First-principles data

- cubic MnRb2F6: HSEsol magnetic moment 0.3 μB/atom
- Fe2Co4CdSi (space group R-3m), on the lattice of Fe2Co4ZnSi: DFT (PBEsol) magnetic moment 1.2 μB/atom
- Pt-Ni compound PtNi (space group R-3m, #166): DFT-LDA magnetic moment 0.5 μB/atom [experimental value: Ni0.5Pt0.5 (alloy, Fm-3m): saturation moment per atom 0.22 μB (average moment per atom)]
- CdMnTi2O6 (space group Pmc21): PBE+U magnetic moment 0.0 μB/atom
- La2FeAlO6 (space group P4/mmm): DFT (PBEsol) magnetic moment 0.1 μB/atom
- Mn-Co-Ni compound Mn2CoNi (space group Pmmm, #47), +1% (001) biaxial strain: DFT-LDA magnetic moment 0.0 μB/atom
- Ta2CrC2 (tantalum chromium carbide) (space group R-3m, #166): DFT (PBEsol) magnetic moment 0.3 μB/atom
- Mg-Gd-Co-Ni compound MgGd2Co6Ni3 (space group R3m, #160): PBE+U magnetic moment 0.4 μB/atom